Computed values

We ran PBE0@PBE on a sheet of HfZrSe4 and found that its calculated bandgap energy is 1.79 eV. When orthorhombic InPd2Sb (#51) is calculated with MACE-MPA-0 (machine-learned potential), the mean atomic volume is 20.9 Å³/atom. When B2 CuZr (under biaxial strain of +1.5% in the (001) plane) is calculated with PBE, the mean atomic volume is 17.5 Å³/atom. We ran r2SCAN on KLaCrO3 (Imm2) (remark: not the ground state) and found that its electronic DOS in a window of about ±0.2 eV centered on the Fermi energy is 0.148 states/eV per atom, its near-EF spin polarization is 28.26 % and its largest single-site spin moment (m_max) is 2.679 μ_B. We ran LDA on trigonal PtSnHfSe6 (#156) (-1% uniaxial strain parallel to [1-100]) and found that its mean atomic volume is 22.7 Å³/atom. We ran PBE on tetragonal ZrHf2GeO8 (#115) and found that its calculated bandgap energy is 1.15 eV. When AgGaS2 (Pmn21) is calculated with PBEsol, the electronic DOS in a window of about ±0.2 eV centered on the Fermi energy is 0.028 states/eV per atom. We ran GW (G₀W₀@PBEsol) on Mo2SeTe3 (P3m1) (+1.2% biaxial strain in the (0001) plane) and found that its calculated bandgap energy is 0.82 eV. When trigonal Mg4As2O9 (#147) (ordered, space group P-3, 25% unlike pairs) is calculated with PBE, the density is 3.484 g/cm^3, the average nearest-neighbor distance ⟨dNN⟩ is 1.905 Å, the a is 5.044 Å and the c is 16.91 Å. We ran PBE on In (Im-3m) (remark: doubtful) and found that its mean magnitude of the group velocity on the Fermi surface is 14.36 10⁵ m/s. When hexagonal Cr3WHf9P (#194) is calculated with PBE, the a is 8.545 Å and the c is 8.361 Å. When tetragonal Al4CuRh (#97) is calculated with PBE, the bulk resistivity × MFP, c direction is 12.32 10⁻¹⁶ Ω m². When orthorhombic Nb2TaP3 (#38) is calculated with PBE, the density is 7.950 g/cm^3, the average nearest-neighbor distance ⟨dNN⟩ is 2.544 Å, the a is 3.339 Å, the b-axis length is 3.326 Å, the c is 17.30 Å and the mean bond length between the P site and its 6 nearest neighbours is 2.545 Å. When orthorhombic Sn2Cu3Co3 (#38) (under biaxial strain of -1.5% in the (001) plane) is calculated with PBEsol, the mean atomic volume is 12.7 Å³/atom. When rock-salt germanium selenide (#225) (under 2 GPa) is calculated with PBEsol, the calculated bandgap energy is 0.00 eV. Measurements on GeSe (Pnma) at ambient pressure find a band gap of 1.0 eV (single crystal, optical absorption). We ran LDA on Li5ScN2Te (P4/mmm) and found that its density is 2.946 g/cm^3, its average nearest-neighbor distance ⟨dNN⟩ is 2.090 Å, its a is 4.081 Å, its c is 7.961 Å and its mean bond length between the Sc site and its 2 nearest neighbours is 2.090 Å. When Cu (copper) (+2.4% uniaxial strain parallel to [111]) is calculated with PBEsol (remark: doubtful), the applied uniaxial stress (σ > 0 for tension) is 5.469 GPa. When ZrHfO4 (I-4m2) (-1.5% biaxial strain in the (001) plane) is calculated with PBEsol, the lowest zone-center optical phonon frequency (negative if imaginary) is 108.2 cm-1, the ε∞ (isotropic average) is 4.295, the static refractive index n(0) averaged over directions is 2.072 and the extraordinary minus ordinary refractive index is -0.039. We ran PBE on rhombohedral ZnCd7S4Te4 (#160) (+3% uniaxial strain parallel to [0001]) and found that its strain energy is 5.088 meV/atom and its applied uniaxial stress (σ > 0 for tension) is 1.857 GPa. When cubic Se (selenium) (#221) is calculated with LDA, the electronic DOS in a window of about ±0.2 eV centered on the Fermi energy is 0.485 states/eV per atom and the mean magnitude of the group velocity on the Fermi surface is 16.16 10⁵ m/s. When ZrVO4 (Pmc21) (spins ferromagnetic) is calculated with PBEsol, the a is 3.845 Å, the b-axis length is 9.224 Å, the c is 5.893 Å, the density is 3.276 g/cm^3 and the average nearest-neighbor distance ⟨dNN⟩ is 1.866 Å. When cubic antiperovskite MgCNi3 (under biaxial strain of -1.6% in the (001) plane) is calculated with PBEsol, the density is 6.706 g/cm^3, the average nearest-neighbor distance ⟨dNN⟩ is 2.021 Å, the minimum distance from Ni to its nearest neighbors is 1.857 Å, the distance from Ni to its farthest first-shell neighbor is 1.907 Å and the ε⊥ (normal to the (001) plane) is 1.066 %. We ran LDA on tetragonal VYAs2 (#123) (under biaxial strain of +1.5% in the (001) plane) and found that its net spin moment is 0.00 μB/atom. When hexagonal gadolinia is calculated with r2SCANh (remark: doubtful: the k-points may have missed a band edge, or a crossing of bands), the calculated bandgap energy is 5.32 eV. Experimentally, Gd2O3 (Ia-3) has a band gap of 5.2 eV. We ran PBEsol on orthorhombic Li3NaH4 (#47) and found that its lowest zone-center optical phonon frequency (negative if imaginary) is 179.1 cm-1. We ran PET-MAD-S 1.6+D3(BJ) (machine-learned potential) on 8H-silicon carbide (#186) and found that its mean atomic volume is 10.2 Å³/atom. When SiC (P63mc) is measured, the volume is 10.34 Å³/atom (8-layer polytype, diffraction). When MoAsI (Pnma) is calculated with PBE+D3(BJ), the a is 6.321 Å, the b-axis length is 3.414 Å, the c is 12.32 Å, the density is 7.437 g/cm^3, the average nearest-neighbor distance ⟨dNN⟩ is 2.620 Å and the minimum distance from As to its nearest neighbors is 2.580 Å. When WMo3N2 (Imm2) (-1.5% biaxial strain in the (001) plane) is calculated with PET-OMat-S (machine-learned potential), the strain energy is 10.67 meV/atom and the mean in-plane normal stress in the tension-positive convention is -9.430 GPa. We ran PBE+D3(BJ) on hexagonal GaInSeTe (#187) (+3.6% uniaxial strain parallel to [11-20]) and found that its lowest zone-center optical phonon frequency (negative if imaginary) is 16.15 cm-1. When trigonal Cu2Ag (#164) is calculated with PBEsol, the mean atomic volume is 13.3 Å³/atom. When hexagonal VTaN2 (#187) (ordered, space group P-6m2, 100% unlike pairs) is calculated with LDA, the calculated bandgap energy is 0.00 eV. When orthorhombic Ti3SrBa2O9 (#65) (under 4 GPa) is calculated with PBE+U (remark: doubtful), the hole conductivity effective mass (directional harmonic mean) is 1.093 mₑ.